compound; symmetry; case; theory; calculated E_gap [eV]; measured
Cr3N2; -; film, in (0001) orientation,, ~7 Å thick, outermost N replaced by P; HSE03; 0.00; -
tolovkite (IrSbS); P213; -; PBE0; 2.86; -
Ba4SO3; P-43m; -; HSE06; 3.58; -
tetragonal ScZrS; P4/nmm; (100) surface plane, 5.4 Å thick layer; r²SCAN+SOC; 0.00; -
1T-phase tungsten(IV) selenide; -; -; HSE06; 0.00; WSe2 (phase not stated): band gap = 1.2 eV (indirect, bulk, p-type)
rhombohedral Li4SrBi2; R-3m; (10-10) surface plane, 6.9 Å thick layer; HSE06; 0.00; -
hexagonal Sc2InSe; P6_3/mmc; (11-20) surface plane, 5.4 Å thick layer; r²SCAN; 0.00; -
monoclinic Sc8RuPtPd4Zn2; C2/m; -; SG4; 0.00; -
monoclinic InGa2BAs4; Cm; (010) surface plane, 9.8 Å thick layer; HSE06; 1.23; -
monoclinic Y8IrZn2; C2/m; (100) surface plane, 8.4 Å thick layer; HSE12s; 0.00; -
monoclinic ordered In0.6Ga0.4As0.4Sb0.6; C2; -; HSE06; 0.44; -
Sc5Ag4In; P4/mmm; (110) surface, 9.6 Å film; HSEsol; 0.00; -
tetragonal ordered FeCo2In0.5Ga0.5; P4/mmm; -; r²SCAN+SOC; 0.00; -
monoclinic MnAg7AuCu2; Cm; -; HISS; 0.00; -
Ba2SrTaO6; C2/m; -; r²SCAN; 0.00; -
tetragonal NbNiSi2; P4/nmm; -; r²SCAN; 0.00; -
Cu3Si2; R-3m; -; HSE06; 0.00; -
orthorhombic ordered Ga0.2Al0.8N; Immm; (001) surface plane, 14.4 Å thick layer; HSE06; 2.34; -
trigonal GaAl2N3; P31m; (10-10) surface plane, 14.1 Å thick layer; HSE06; 3.98; GaAl2N3 (alloy, P63mc): band gap = 4.87 eV (film, optical transmittance and reflectance)
YPdBC; P4/nmm; -; HSE06; 0.00; -
monoclinic Sr2Sn3O8; C2/m; (110) surface plane, 11.1 Å thick layer; HISS; 4.45; -
monoclinic PtSSe; Pm; 2D slab, 2L; HSE06+D3; 1.31; -
tetragonal HfCuGe2; P4/nmm; (100) surface plane, 5.6 Å thick layer; GGA-PBEsol; 0.00; bulk HfCuGe2 (P4/nmm): band gap = 0 eV (a metal, no gap)
monoclinic Ni3Si4; C2/m; -; HSE06; 0.00; -
PdNiAuIn2; P3m1; (11-20) surface, 8.8 Å film; HISS; 0.00; -
tetragonal VPd7; I4/mmm; -; HSE06; 0.00; -
orthorhombic CoNiGe; Pmc2_1; (100) surface plane, 9.4 Å thick layer; r²SCAN; 0.00; -
monoclinic Mg2AgInS4; Cm; (010) surface plane, 4.1 Å thick layer; HSE06; 3.15; -
tetragonal MgMoO4 (magnesium molybdate); P4/nbm; -; HSE03; 3.31; MgMoO4 (C2/m): optical gap = 4.97 eV (the energy at which the edge's Urbach tails converge, from 100 to 500 K, by optical absorption, on a single crystal)
trigonal MgSc3In2; P-3m1; -; HSE06; 0.00; -
V2NiCu; P4/mmm; -; HSE06; 0.00; -
monoclinic ordered In0.6Al0.4P0.6Sb0.4; Cm; (010) surface plane, 8.4 Å thick layer; PBEsol+D3(BJ); 1.13; -